{"compound": "alpha-Li3BN2", "method": "Meep, on r2SCAN with the gap of HSE06", "flat-lens zone efficiency at λ = 532 nm [%]": 23.8}
{"compound": "ZnAlSbTe", "space_group": "#160", "system": "temperature: 600, carriers: electrons, doping: 19", "method": "phonons at Γ and the response to a field (r2SCAN+rVV10)", "low-frequency dielectric constant used as input to AMSET": 11.1, "effective polar optical phonon energy ħω_po [meV]": 29}
{"compound": "double perovskite La2MgTiO6", "method": "r2SCAN+rVV10", "volume [Å^3/atom]": 12.1, "experimental value": "volume = 12.10 Å³/atom (diffraction)"}
{"compound": "CsAu2Sn2", "space_group": "I4/mmm", "system": "(001) surface", "method": "DFT (r2SCAN)", "remark": "perhaps lowered by a distortion", "surface energy per unit area [J m-2]": 0.35}
{"compound": "Pt4Au5", "space_group": "#139", "system": "(301) surface", "method": "r2SCAN+rVV10", "surface energy per unit area [J m-2]": 1.59}
{"compound": "NdBr2Cl", "space_group": "Pm", "method": "DD-r2SCANH", "remark": "4f levels left out", "computed bandgap energy [eV]": 5.63}
{"compound": "LuAlO3 perovskite", "system": "temperature: 350", "method": "DFT (r2SCAN)", "lattice thermal conductivity along the most conductive direction at 350 K (BTE, r2SCAN) [W m⁻¹ K⁻¹]": 9.62, "directionally averaged lattice thermal conductivity κl at 350 K for a monoisotopic composition (Peierls–Boltzmann equation, r2SCAN) [W m⁻¹ K⁻¹]": 9.25, "relative weight of four-phonon processes in the scattering of heat-conducting phonons at 350 K (r2SCAN Boltzmann transport) [%]": 6.1, "phonon mean free path at 50% cumulative lattice thermal conductivity at 350 K (BTE, r2SCAN) [nm]": 68.3, "r2SCAN-BTE κl ∥ a at 350 K [W m⁻¹ K⁻¹]": 8.57, "component of the lattice thermal conductivity tensor along b at 350 K (DFT-r2SCAN, BTE) [W m⁻¹ K⁻¹]": 9.62}
{"compound": "HgSn2Bi2", "space_group": "#139", "system": "(001) surface", "method": "r2SCAN+rVV10", "surface energy per unit area [J m-2]": 0.21}
{"compound": "Sm3Co6Sn5", "space_group": "#71", "method": "DFT (r2SCAN)", "E_form [eV atom⁻¹]": -0.34}
{"compound": "ilmenite-type ZnTiO3", "method": "strained cells' stresses (r2SCAN)", "AMSET input longitudinal modulus [GPa]": 278}
{"compound": "wallisite (TlPbCuAs2S5)", "system": "(111) surface", "method": "r2SCAN+rVV10", "surface energy per unit area [J m-2]": 0.28}
{"compound": "HfTi5N5", "space_group": "#12", "method": "r2SCAN+DMFT at 600 K with no U on the anions", "DMFT optical spectral weight below 0.5 eV relative to band theory [%]": 98, "daylight transmittance of a 10 nm film of the metal from dynamical mean-field theory [%]": 34, "flat-surface solar absorptivity calculated by DMFT [%]": 36.7, "DMFT-calculated linear absorption coefficient for 5000 nm light [per μm]": 35.9, "reflectance at a wavelength of 5000 nm from dynamical mean-field theory [%]": 90, "paramagnetic gap from the DMFT optics calculation [eV]": 0.0}
{"compound": "Ta2Ni9Cu", "space_group": "#12", "method": "DFT (r2SCAN)", "computed bandgap energy [eV]": 0.00}
{"compound": "SrFe2OS2", "space_group": "#59", "method": "hybrid DFT (HSE06)", "computed bandgap energy [eV]": 2.50}
{"compound": "ZrO2", "space_group": "P42/nmc", "system": "temperature: 300", "method": "DFT (r2SCAN)", "highest directional κL at 300 K (r2SCAN) [W m⁻¹ K⁻¹]": 6.03, "directionally averaged lattice thermal conductivity κl at 300 K for a monoisotopic composition (Peierls–Boltzmann equation, r2SCAN) [W m⁻¹ K⁻¹]": 5.46, "relative weight of four-phonon processes in the scattering of heat-conducting phonons at 300 K (r2SCAN Boltzmann transport) [%]": 11.8, "phonon mean free path at 50% cumulative lattice thermal conductivity at 300 K (BTE, r2SCAN) [nm]": 2.9, "r2SCAN-BTE κl ∥ a at 300 K [W m⁻¹ K⁻¹]": 6.03, "component of the lattice thermal conductivity tensor along b at 300 K (DFT-r2SCAN, BTE) [W m⁻¹ K⁻¹]": 6.03, "experimental value": "thermal conductivity = 2.3 W/(m K) (TZP ceramic)"}
{"compound": "CaZn7O8", "space_group": "#156", "method": "Meep, on r2SCAN with the gap of HSE06", "flat-lens zone efficiency at λ = 532 nm [%]": 26.6}